Simulation summary

| Compound | Symmetry | System | Method | Remark | Result | experiment |
|---|---|---|---|---|---|---|
| VNb₂ZrN₄ | No. 44 | - | MACE-MPA-0 (machine-learned potential) | - | formation energy -1.20 eV per atom | - |
| Au₃Sb₂ | No. 164 | (0001)-oriented surface, slab thickness = 8.2 Å | DFT-r2SCAN | doubtful: it includes the strain energy of another functional's geometry | surface energy 0.96 J/m² | - |
| FeLaCN | No. 129 | (100)-oriented surface, slab thickness = 9.0 Å | DFT-r2SCAN | - | mean distance to the nearest neighbour 1.834 Å; distance between the film's outermost nuclei 7.360 Å; shortest distance between two atoms 1.344 Å | - |
| Ni₄Co₃W | No. 139 | Mn substitutional on Co (Mn_Co) (next to 4 Co and 8 Ni), 1 out of 12 | DFT-PBEsol | - | density of states within about 0.4 eV of the Fermi level 1.107 states/eV per atom; spin polarisation near the Fermi level -27.74 %; net spin moment of the cell 18.65 μB; largest spin moment on one atom 2.994 μB | - |
| NiCuTe | - | (001) film, about 12 Å thick (on the ordered crystal's own axes) | DFT (LDA) | - | calculated band gap 0.00 eV | - |
| Hg₆SSe₅ | No. 8 | neutral native Se interstitial (Seᵢ), 24-site supercell, all Δμ = 0 relative to the elemental phases | mBEEF | doubtful: it includes the strain energy of another functional's geometry | formation energy 1.51 eV | - |
| Sr₄SbBr₅ | No. 12 | (010)-oriented surface, slab thickness = 9.2 Å | PET-OMat-S (machine-learned potential) | - | surface energy 0.34 J/m² | - |
| Rh₃W | No. 194 | (101̄0)-oriented surface, slab thickness = 4.7 Å | DFT-PBEsol | - | density of states within about 0.2 eV of the Fermi level 1.495 states/eV per atom | - |
| AgLuFr₂Br₆ | No. 139 | S substitutional on Br (S_Br), 1 out of 18 | DFT-HSE06 | doubtful: it includes the strain energy of another functional's geometry | substitution energy 2.84 eV | - |
| AlBaGe | No. 187 | neutral Al vacancy (V_Al), 24-site supercell, all Δμ = 0 relative to the elemental phases | AM05 | doubtful: it includes the strain energy of another functional's geometry | formation energy 0.98 eV | - |
| NiLaO₂ | No. 123 | Ba substitutional on La (Ba_La), 1 out of 8 | MVS | doubtful | net spin moment of the cell 6.639 μB; largest spin moment on one atom 0.801 μB | - |
| In₆P₂As₃Sb | No. 10 | - | DFT-PBEsol | - | lattice constant a 6.874 Å; lattice constant b 3.976 Å; lattice constant c 9.949 Å; density 6.701 g/cm³; mean distance to the nearest neighbour 2.787 Å; β of the conventional cell 90.01 ° | - |
| pyrochlore iridate Y₂Ir₂O₇ | - | - | DFT-HSE06 | - | calculated band gap 0.00 eV | band gap = 0.4 eV (optical conductivity at low temperature) |
| InNi₃ | No. 194 | - | DFT (LDA) | - | density of states within about 0.4 eV of the Fermi level 1.222 states/eV per atom; spin polarisation near the Fermi level -18.17 %; largest spin moment on one atom 0.145 μB | - |
| FeLaSi₂ | No. 63 | Al substitutional on Si (Al_Si) (5-fold site), 1 out of 16 | DFT-PBEsol | - | density of states within about 0.4 eV of the Fermi level 0.660 states/eV per atom | - |
| BiAuCaSe₃ | No. 11 | (010)-oriented surface, slab thickness = 8.1 Å | DFT-HSE06 | - | calculated band gap 1.84 eV | - |
| ordered In₀.₂Al₀.₈Sb | No. 44 | - | MGGAC | doubtful | electron effective mass 0.31 electron masses | - |
| alpha-yttrium pyrosilicate | - | neutral O vacancy (V_O) (site 10 of 14), 44 atoms/cell | PBE0 | - | calculated widest gap near the Fermi level 5.532 eV; calculated gap between filled and empty levels 5.532 eV | - |
| TiZrHf₂N₄ | No. 156 | S substitutional on N (S_N) (next to 6 Hf), 1 out of 16 | DFT-PBEsol | - | density of states within about 0.4 eV of the Fermi level 0.303 states/eV per atom | - |
| Bi2Sb2Te3 | R-3m | - | DFT-r2SCAN | - | lattice constant a 4.392 Å; lattice constant c 43.26 Å | - |
| ordered MoSe₀.₅S₁.₅ | No. 6 | 2D sheet, thickness of 3 layers | HSE06+D3 | - | calculated band gap 1.33 eV | MoSe0.5S1.5 (alloy, P63/mmc): optical gap = 1.79 eV (1 layer, photoluminescence) |
| ZnNiCoZr | No. 216 | - | DFT (LDA) | - | density of states within about 0.4 eV of the Fermi level 0.745 states/eV per atom | - |
| BaMoO4 | P21/m | (100) surface, 13.8 Å film | HISS+SOC | - | calculated smallest direct gap 6.512 eV | bulk BaMoO4 (scheelite, I41/a): optical gap = 4.5 eV (powder, ball-milled 5 h at 500 rpm, crystallite size 24 nm, UV-Vis absorption) |
| FeInB₂O₆ | No. 148 | - | PBEsol+DMFT | not the ground state | largest lasting moment of a d shell in the paramagnet 4.737 μB; largest instantaneous moment of a d shell 4.761 μB | - |
| GaVMgO₄ | No. 74 | - | DFT-r2SCAN | - | lattice constant a 5.810 Å; lattice constant b 5.871 Å; lattice constant c 8.393 Å | - |
| Zr₃SSe₅ | No. 156 | neutral S vacancy (V_S), 36 atoms/cell | DFT (LDA) | doubtful: the moment doesn't fit the electron count, so bands are partly filled on this k-mesh | net spin moment of the cell 0.797 μB; largest spin moment on one atom 0.095 μB | - |
| TiZr₃HfN₅ | No. 107 | S substitutional on N (S_N) (next to 4 Hf and 2 Zr), 1 out of 25 | SevenNet-0 (machine-learned potential) | - | substitution energy 1.98 eV | - |
| ScPd4Au | Cmmm | (100) surface, 8.0 Å film | DFT-r2SCAN | - | surface energy 1.67 J/m² | - |
| Lu₅Ge₃C | No. 193 | neutral Ge on the C site (Ge_C), 36-site supercell, all Δμ = 0 relative to the elemental phases | r²SCAN+SOC | doubtful: it includes the strain energy of another functional's geometry | formation energy 0.31 eV | - |
| FeCo5Ga6 | Immm | - | DFT-PBEsol | - | elastic Debye temperature 484.8 K | - |
| Co₄Nb₂V₅Hf | No. 139 | - | DFT-PBEsol | - | density of states within about 0.4 eV of the Fermi level 1.209 states/eV per atom; spin polarisation near the Fermi level 20.17 %; largest spin moment on one atom 1.399 μB; energy of mixing from V3NbCo2 and Hf3NbCo2 in the P4/mmm structure 1.076 meV/atom | - |
| V₃Te | No. 223 | - | DFT-r2SCAN | - | Poisson's ratio (Hill average) 0.265; longitudinal speed of sound in a polycrystal 6.453 km/s; transverse speed of sound in a polycrystal 3.648 km/s; elastic Debye temperature 494.3 K | - |